Computed values

crystal, symmetry, case, theory, remark, result, observed
rhombohedral Nb2CSb, R-3m, -, r2SCAN, -, cell parameter a 3.328 angstrom; c lattice constant 20.19 angstrom, -
monoclinic MoReS3Te, Pm, "substitutional bismuth on the molybdenum site (3-fold site), 1 out of 4", r2SCAN+rVV10, -, "cell parameter a 5.848 angstrom; b 3.225 angstrom; c lattice constant 13.38 angstrom; doped-site bond distance d_avg, averaged over the 3 nearest neighbours 2.657 angstrom; relative change in volume per atom 5.271 %", -
rhombohedral Ga2AlB2As5, R3m, "substitutional tin on the gallium site (site 2 of 2), 1 out of 6", r2SCAN, -, "cell parameter a 3.791 angstrom; c lattice constant 46.96 angstrom; doped-site bond distance d_avg, averaged over the 4 nearest neighbours 2.566 angstrom; relative change in volume per atom 2.094 %", -
tetragonal NaGaTe2, I-42d, "substitutional bismuth on the tellurium site, 1 out of 16", r2SCAN, -, "cell parameter a 7.227 angstrom; c lattice constant 10.32 angstrom; doped-site bond distance d_avg, averaged over the 2 nearest neighbours 2.719 angstrom; relative change in volume per atom -0.151 %", -
tetragonal RbMnAs, P4/nmm, -, PBEsol, doubtful: this method may have relaxed the cell to another structure than the given one, cell parameter a 4.059 angstrom; c lattice constant 11.34 angstrom, "a = 4.426 Å (288.3 K, neutron powder diffraction)"
Hg4S2SeTe, I-42m, -, r2SCAN, -, cell parameter a 6.168 angstrom; c lattice constant 12.30 angstrom, -
tetragonal VWSi4, P4/mmm, "substitutional gallium on the silicon site (next to 5 Si, 1 V and 4 W), 1 out of 16", r2SCAN, -, "cell parameter a 3.173 angstrom; c lattice constant 7.822 angstrom; doped-site bond distance d_avg, averaged over the 10 nearest neighbours 2.633 angstrom; relative change in volume per atom 0.938 %", -
LiNbO3-type zinc metatitanate, -, -, HSE06, -, cell parameter a 5.081 angstrom; c lattice constant 13.73 angstrom, "a = 5.095, c = 13.718 Å (LiNbO3 type)"